First-principles data

Crystal  Space group  System  measured  Theory  Remark  Result
Hg2ZnTe2S  Cm  -  -  PET-MAD-S 1.6 (machine-learned potential)  -  formation energy -0.36 eV per atom
Pb$_{4}$S$_{2}$SeTe  R3m  -  -  DFT (r2SCAN)  doubtful  mean electron effective mass 0.16 electron masses
HfS$_{2}$  -  two-dimensional (2D) nanosheet  -  RPBE  -  electron affinity 4.98 eV
NaNO$_{2}$  Imm2  -  volume 13.00 Å³/atom (30 K, diffraction)  DFT (PBEsol)  -  volume 13.3 Å³ per atom
VReSe$_{4}$  -  two-dimensional (2D) nanosheet  -  MS2  -  electron affinity 4.25 eV
wolframite-type MnMoO4  P2/c  Fe substituting for Mn, 1 in 4  -  DFT (PBE)  not the ground state; doubtful: the moment doesn't fit the electron count, so bands are partly filled on this k-mesh  calculated gap between filled and empty levels 0.000 eV
Zr$_{2}$NbCN$_{2}$  Imm2  -  -  DFT (r2SCAN)  -  lattice constant a 3.231 Å; lattice constant b 4.564 Å; lattice constant c 9.691 Å
Mo2SeTe3  Pm  sheet, 1 layer  -  DFT (PBEsol)  doubtful: it includes the strain energy of another functional's geometry  formation energy -0.28 eV per atom
GeSiC  P3m1  (11$\bar{2}$0) surface plane, thickness t = 6.7 Å  -  DFT (PBEsol)  -  density of states within about 0.2 eV of the Fermi level 0.275 states/eV per atom
Mg$_{2}$ZnO$_{3}$  P2/m  neutral missing O atom (site 3 of 4), simulation box of 24 atoms  -  HSE06@PBE  -  calculated widest gap near the Fermi level 2.459 eV; calculated gap between filled and empty levels 2.459 eV
ordered Hf$_{0.75}$Zr$_{0.25}$  Pmm2  neutral Hf on the Zr site, Hf-rich limit, 32-atom supercell  -  DFT (PBEsol)  -  formation energy 0.00 eV
C49-TiSi$_{2}$  -  -  TiSi2 (Fddd): formation enthalpy -171 kJ/mol (solute-solvent drop calorimetry)  DFT-LDA  doubtful: it includes the strain energy of another functional's geometry  formation energy -0.64 eV per atom
Ba2GeSi  Amm2  (010) surface, 10.0 Å film  -  WC  -  work function 2.70 eV
SnGeSi4  C2221  -  -  DFT (r2SCAN)  -  hole mass (harmonic mean over directions) 0.167 m_e; energy of mixing from GeSi2 and SnSi2 in the I-4m2 structure 7.934 meV/atom
quartz (SiO$_{2}$)  P3$_{1}$21  -  formation enthalpy -910.6 kJ/mol, or -3.146 eV/atom (298.15 K, CODATA key value)  DFT (r2SCAN)  doubtful: it includes the strain energy of another functional's geometry  formation energy -3.05 eV per atom
LaAs$_{3}$O$_{9}$  C222$_{1}$  neutral missing O atom (site 5 of 5), 26-site supercell, all Δμ = 0 relative to the elemental phases  -  PBEsol+D3  doubtful: it includes the strain energy of another functional's geometry  formation energy 1.29 eV
Heusler VMn$_{2}$Al  -  -  ordered moment 1.5 μB (for Mn, give or take 0.3, by neutron diffraction)  DFT (PBEsol)  doubtful  density of states within about 0.2 eV of the Fermi level 0.720 states/eV per atom; mean Fermi velocity 2.239 10⁵ m/s; spin polarisation near the Fermi level -90.74 %; largest spin moment on one atom 1.324 μB
Zn6S4SeTe  P3m1  neutral S interstitial, 36-atom cell, from the pure elements  -  r2SCAN+D3(BJ)  doubtful: it includes the strain energy of another functional's geometry  formation energy 1.68 eV
ZrSnSSe$_{3}$  Cm  -  -  DFT-LDA  -  volume 23.9 Å³ per atom
Sn3GeO8  Pmmm  neutral Sn vacancy (site 2 of 3), 24-atom cell  -  PW91  -  net spin moment of the cell 3.929 μB; largest spin moment on one atom 0.588 μB
Li$_{2}$AgSn  Fm$\bar{3}$m  neutral missing Ag atom, simulation box of 32 atoms  -  LAK  -  density of states within about 0.4 eV of the Fermi level 0.296 states/eV per atom
vacancy-ordered double perovskite Cs$_{2}$SnCl$_{6}$  Fm$\bar{3}$m  (1 1 1) surface plane, thickness t = 6.2 Å  -  DFT (r2SCAN)  -  mean distance to the nearest neighbour 2.710 Å; distance between the film's outermost nuclei 2.818 Å; shortest distance between two atoms 2.457 Å
ordered Hf$_{0.75}$Ti$_{0.25}$N  P$\bar{1}$  Zr-for-Hf substitution (site 2 of 2), biaxial ε$_{∥}$ = +1.5% in (010) ({110} in cubic indices), 1/12 substitution  -  revPBE  -  density of states within about 0.4 eV of the Fermi level 0.379 states/eV per atom
BaO$_{2}$  Pnma  F-for-O substitution (site 2 of 2), substitution level 1/16  -  PBE0  -  calculated widest gap near the Fermi level 3.567 eV; calculated gap between filled and empty levels 1.981 eV; net spin moment of the cell 1 μB; largest spin moment on one atom 0.337 μB
B20 CoSi  P213  (001) surface, 4.4 Å film  -  DFT-LDA  doubtful: it includes the strain energy of another functional's geometry  surface energy 2.32 J/m²
Sr2PdZnSi6(010)  Cm  8.8 Å film  -  DFT (PBE)  -  mean distance to the nearest neighbour 2.599 Å; distance between the film's outermost nuclei 6.711 Å; shortest distance between two atoms 2.363 Å
Sr$_{2}$CuO$_{3}$  Immm  (0 0 1) surface plane, thickness t = 6.3 Å  -  DFT (PBEsol)  -  mean distance to the nearest neighbour 2.132 Å; distance between the film's outermost nuclei 3.852 Å; shortest distance between two atoms 1.926 Å
S-MgCuAl$_{2}$  -  (0 0 1) surface plane, thickness t = 10.7 Å  -  DFT (PBEsol)  -  work function 4.24 eV
ordered HgS$_{0.5}$Te$_{0.5}$  P3m1  -  -  DFT (PBEsol)  -  volume 29.9 Å³ per atom
Ge$_{2}$Si$_{5}$C  Pmm2  neutral missing Si atom (site 3 of 3), 32-site supercell, all Δμ = 0 relative to the elemental phases  -  DFT (r2SCAN)  doubtful: it includes the strain energy of another functional's geometry  formation energy 2.79 eV
Al2InGa3Sb6  Cm  (010) surface, 19.7 Å film  -  HSE03  -  calculated band gap 0.96 eV
B2 NiMn  Pm-3m  (110) surface, 6.2 Å film  -  DFT (PBEsol)  -  density of states within about 0.2 eV of the Fermi level 0.721 states/eV per atom; spin polarisation near the Fermi level -22.54 %; largest spin moment on one atom 3.648 μB